formula; space group; system; functional; remark; work function Φ [eV]; experimental value
lithium cadmium antimonide (Li2CdSb); -; (110)-cut slab, around 7 Å in thickness; HSE06; doubtful; 3.86; -
Ru-Co compound Ru2Co5; -; (0001)-cut slab, approximately 14 Å thick, {111} in cubic notation; MS1; -; 5.40; -
cubic W(110) slab; Pm-3n, #223; t_film = 15.1 Å; GAM; -; 4.56; W (bcc, Im-3m): work function = 5.25 eV ((110) face, thermionic emission)
orthorhombic Ni-Ga-Al compound Ni6GaAl5(010) slab; Cmmm, #65; t_film = 18.3 Å; HSE06; -; 4.84; -
tetragonal Fe-Pd compound Fe3Pd5(110) slab; P4/mmm, #123; t_film = 7.6 Å; HSEsol; -; 4.62; -
orthorhombic zirconium cobalt germanide (Zr3CoGe2); Pnma, #62; (001) face, t_film = 5.2 Å; r²SCAN+rVV10; -; 3.96; -
ordered SnS1.5Te0.5; -; neutral V_Te in a sheet, 36 atoms per supercell; r2SCAN; doubtful; 5.00; -
tetragonal Ta-Pt compound Ta8Pt(100) slab; I4/mmm, #139; t_film = 14.4 Å; optB88-vdW; -; 4.24; -